First-principles data

Y3Au2Cu3 [No. 189] | PET-OMat-S (machine-learned potential) | lowest zone-centre optic mode frequency (negative when imaginary) 36.15 cm^-1
C15H10O2 [No. 2] | r²SCAN+D3(BJ) (remark: doubtful) | a-axis lattice constant 3.754 Å | shortest center-to-vertex distance in the O coordination polyhedron 1.013 Å | longest O bond length in the first coordination shell 1.233 Å; vs expt.: a = 3.89, b = 9.384, c = 14.852 Å (single crystal, 296 K, single-crystal X-ray diffraction, on the paper's own axes)
V6W [No. 148], on the lattice of Ta6W | r2SCAN | N(E) within ~0.2 eV of EF 1.979 states/eV per atom
Mg5CuIn [No. 123] | LDA | N(E) within ~0.2 eV of EF 0.325 states/eV per atom
CoAlF6 [No. 148] | PBEsol | atomic volume 11.6 Å³/atom
InMoN2 [No. 166] | r²SCAN+rVV10 | calculated energy gap 0.00 eV
LuHgSn2 [No. 129] | rev-vdW-DF2 | N(E) within ~0.2 eV of EF 0.463 states/eV per atom
TiNi5 [No. 194] | r2SCAN | atomic volume 11.4 Å³/atom